| Formula | Space group | Case | experiment | Method | Remark | Result |
|---|---|---|---|---|---|---|
| GeSi2O6 | C222 | -0.5% uniaxial strain along [100] | - | PBEsol | - | atomic volume 15 A^3/atom |
| CdAl₂ | I4/mmm | - | - | rev-vdW-DF2 | - | calculated band gap 0.0 eV |
| MnCoNi6 | P4/mmm | - | - | PBEsol | - | density of electronic states g(E) within roughly 0.2 eV on either side of the Fermi level 1.164 states/eV per atom; spin polarization P close to the Fermi level -59.94 %; highest spin moment of any atom 3.120 μB |
| Pb₄HgPd | I422 | - | - | PBE | - | atomic volume 27 A^3/atom |
| cubic cobaltosic oxide | - | - | - | PBE | - | calculated band gap 0.3 eV |
| NbTi₄N₅ | R3̄m | -0.8% [0001] uniaxial strain | - | WC | - | density of electronic states g(E) within roughly 0.2 eV on either side of the Fermi level 0.429 states/eV per atom |
| Al₂AsSb | Ima2 | - | - | RPBE | - | directionally averaged hole effective mass (harmonic mean) 0.225 m_e |
| ZnMgO₂ | R3̄m | -0.5% [112̄0] uniaxial strain | - | rigid-ion Morse (force field) | - | elastic strain energy 0.199 meV atom⁻¹; uniaxial stress σ (positive in tension) -1.392 GPa |
| WCrN₂ | P3̄m1 | - | - | PBE | doubtful | atomic volume 9 A^3/atom |
| YHf2Zr | P-6m2 | - | - | LAK | - | calculated band gap 0.0 eV |
| TiSnBa₂O₆ | Amm2 | - | - | PBE | doubtful | directionally averaged hole effective mass (harmonic mean) 1.095 m_e |
| CdMgCl₄ | - | nanosheet, using the MgZnCl₄ cell parameters | - | PBEsol | - | CBM depth below vacuum 3.4 eV |
| CaCdAsBr | Pmm2 | - | - | PBE | - | length of lattice vector a 4.674 Å; unit-cell edge length b 5.013 Å; lattice constant c 6.236 Å; calculated density 3.492 g/cm3; mean nearest-neighbor separation 2.718 Å; shortest Cd–neighbor distance in the first coordination shell 2.567 Å |
| chromic anhydride | Ama2 | -1.5% [001] uniaxial strain | unstrained CrO3 (Ama2): optical gap = 2.0 eV (crystalline) | HSE06 | doubtful: the step to a band edge, which was taken from another method's bands, may not hold here | calculated band gap 3.2 eV |
| NbCoPb | F-43m | +3% biaxial strain in the (110) plane | - | PBE | - | elastic strain energy 19.43 meV atom⁻¹; mean in-plane stress (negative in compression) 5.230 GPa |
| YLaBr₃Cl₃ | P6̄ | (0001) plane strained biaxially by +1.5% | - | r2SCAN | doubtful | directionally averaged hole effective mass (harmonic mean) 1.083 m_e |
| Pd₃Rb₂Se₄ | Fddd | (001) plane strained biaxially by +0.75% | - | MACE-MPA-0+D3(BJ) (machine-learned potential) | - | atomic volume 26 A^3/atom |
| ZnCaRb₂F₆ | P4/mmm | - | - | LDA | - | atomic volume 15 A^3/atom |
| RhCoAu2 | C2/m | on the lattice of RhCoPt2 | - | PBEsol | - | density of electronic states g(E) within roughly 0.2 eV on either side of the Fermi level 1.184 states/eV per atom; ⟨vF⟩ 2.926 10⁵ m/s; spin polarization P close to the Fermi level -56.08 %; highest spin moment of any atom 1.799 μB |
| MgCdO₂ | R3̄m | - | - | PBEsol | - | atomic volume 11 A^3/atom |
| AuPt | P6̄m2 | - | - | revPBE | - | lowest zone-center optical phonon frequency (negative if imaginary) 34.08 cm-1 |
| GdTlW2O8 | C2/c | - | - | PBE+U | - | net spin moment 0.6 Bohr magnetons per atom |
| Ge₄Se₃Te | P4mm | - | - | rev-vdW-DF2 | - | ΔEf -0.2 eV per atom |
| cubic aluminium arsenide | - | - | volume = 22.67 Å³/atom (diffraction) | GFN1-xTB (tight binding) | - | atomic volume 22 A^3/atom |